Computed values

barium hafnium sulfide (Ba4HfS6) (R-3c) | r²SCAN+rVV10 (remark: without LO-TO splitting) | highest-frequency Γ mode without LO–TO splitting 328 cm⁻¹
La4NiCo3O12 (P-1) | r²SCAN+U (remark: without LO-TO splitting) | highest-frequency Γ mode without LO–TO splitting 646 cm⁻¹
zinc nickel titanium oxide (ZnNiTiO4) (Imma) | r²SCAN+U (remark: without LO-TO splitting) | highest-frequency Γ mode without LO–TO splitting 697 cm⁻¹
zinc indium aluminum oxide (Zn3InAlO6) (R3m) | r²SCAN (remark: without LO-TO splitting) | highest-frequency Γ mode without LO–TO splitting 697 cm⁻¹
tau-Zr(HPO4)2 | r²SCAN (remark: without LO-TO splitting) | highest-frequency Γ mode without LO–TO splitting 3633 cm⁻¹
α-Li7VN4 | r²SCAN (remark: without LO-TO splitting) | highest-frequency Γ mode without LO–TO splitting 812 cm⁻¹
calcium nickel fluoride (Ca2NiF6) (P42/mnm) | r²SCAN+U (remark: without LO-TO splitting) | highest-frequency Γ mode without LO–TO splitting 491 cm⁻¹
CsOsH2Br8 (P-1) | r²SCAN+rVV10 (remark: without LO-TO splitting) | highest-frequency Γ mode without LO–TO splitting 1990 cm⁻¹
magnesium oxide (MgO) (Pm-3m) | r²SCAN (remark: without LO-TO splitting) | highest-frequency Γ mode without LO–TO splitting 120 cm⁻¹; vs measured: MgO (rocksalt, Fm-3m): highest zone-centre phonon 396.5 cm⁻¹ (single crystal, 295 K, infrared reflectance)
ZnSeO4 (Pnma) | r²SCAN (remark: has imaginary modes; without LO-TO splitting) | highest-frequency Γ mode without LO–TO splitting 917 cm⁻¹
Cu2CdGeSe2S2 (Fmm2) | r²SCAN (remark: without LO-TO splitting) | highest-frequency Γ mode without LO–TO splitting 340 cm⁻¹
lead aluminum sulfide (PbAl2S4) (Cccm) | r²SCAN (remark: without LO-TO splitting) | highest-frequency Γ mode without LO–TO splitting 513 cm⁻¹
Lu-Au compound LuAu2 (I4/mmm) | r²SCAN (remark: without LO-TO splitting) | highest-frequency Γ mode without LO–TO splitting 130 cm⁻¹
Hf(SO4)2·4H2O (Fddd) | r²SCAN+rVV10 (remark: without LO-TO splitting) | highest-frequency Γ mode without LO–TO splitting 3464 cm⁻¹
ZnGa2Se2S2 (C2) | r²SCAN (remark: without LO-TO splitting) | highest-frequency Γ mode without LO–TO splitting 343 cm⁻¹
C7H6CuN4 (Cmcm) | r²SCAN+rVV10 (remark: without LO-TO splitting) | highest-frequency Γ mode without LO–TO splitting 3229 cm⁻¹
cubic CsPbF3 (Pm-3m) | r²SCAN (remark: has imaginary modes; without LO-TO splitting) | highest-frequency Γ mode without LO–TO splitting 160 cm⁻¹
yttrium iron oxide (YFeO4) (I41/amd) | r²SCAN+U (remark: without LO-TO splitting) | highest-frequency Γ mode without LO–TO splitting 779 cm⁻¹
La2SiO4(CN2) (P21/c) | r²SCAN (remark: without LO-TO splitting) | highest-frequency Γ mode without LO–TO splitting 2067 cm⁻¹
calcium iron nitride (Ca3Fe2N4) (Imm2) | r²SCAN (remark: without LO-TO splitting) | highest-frequency Γ mode without LO–TO splitting 815 cm⁻¹
pseudobrookite Sc2TiO5 | r²SCAN (remark: without LO-TO splitting) | highest-frequency Γ mode without LO–TO splitting 780 cm⁻¹
CaSeO3 (Pnma) | r²SCAN (remark: without LO-TO splitting) | highest-frequency Γ mode without LO–TO splitting 800 cm⁻¹
Ba2AgSb (Fm-3m) | r²SCAN+rVV10 (remark: without LO-TO splitting) | highest-frequency Γ mode without LO–TO splitting 97 cm⁻¹
Na2S5 (Pnma) | r²SCAN (remark: without LO-TO splitting) | highest-frequency Γ mode without LO–TO splitting 494 cm⁻¹; vs measured: highest zone-centre phonon 488 cm⁻¹ (powder, Raman)